Calculations on Ba5B4TeO14 in P4/mnc with HSE06 hybrid DFT yield a theoretical least direct gap of 4.73 eV.
Calculations on alpha-strontium metasilicate in C2/c with HSE06 hybrid DFT yield a theoretical least direct gap of 6.48 eV.
With HSE06 hybrid DFT, we obtain for HZO in P2_1/c a theoretical least direct gap of 5.37 eV.
Calculations on AlSiTe in R-3m with HSE06 hybrid DFT yield a theoretical least direct gap of 1.98 eV and a theoretical band gap with spin-orbit coupling of 1.61 eV.
With HSE06 hybrid DFT, we obtain for rubidium hydroxide in P2_1/m a theoretical least direct gap of 4.99 eV.
Calculations on HgP in R-3m with HSE06 hybrid DFT yield a theoretical least direct gap of 0.94 eV.
With r²SCAN+U, we obtain for delafossite AgFeO2 in R-3m a theoretical least direct gap of 1.83 eV. When it is measured, the optical gap is 1.82 eV (3-layer polytype, powder, diffuse reflectance).
Calculations on rock-salt BaSe in Fm-3m with HSE06 hybrid DFT yield a theoretical least direct gap of 3.04 eV and a theoretical band gap with spin-orbit coupling of 2.66 eV. Experiment gives it a smallest direct gap of 3.66 eV (NaCl type, single crystal, 2 K, direct gap at X point) and a band gap of 3.7 eV.
With HSE06 hybrid DFT, we obtain for defect chalcopyrite CdGa2Se4 in I-4 a theoretical least direct gap of 2.40 eV and a theoretical band gap with spin-orbit coupling of 2.25 eV. In the lab, it shows a smallest direct gap of 2.32 eV (thiogallate, 300 K, allowed transition, optical) and a band gap of 2.32 eV (defect chalcopyrite, direct, unpolarized optical absorption).
With HSE06 hybrid DFT, we obtain for K3BrCl2 in P-3m1 a theoretical least direct gap of 5.80 eV.
With HSE06 hybrid DFT, we obtain for NiAs-type barium oxide in P6_3/mmc a theoretical least direct gap of 3.84 eV. Experiment gives BaO (NaCl type, Fm-3m) a smallest direct gap of 3.98 eV (single crystal, 2 K, direct gap at X point).
With HSE06 hybrid DFT, we obtain for K2Al2O(OH)6 in Aea2 a theoretical least direct gap of 6.40 eV.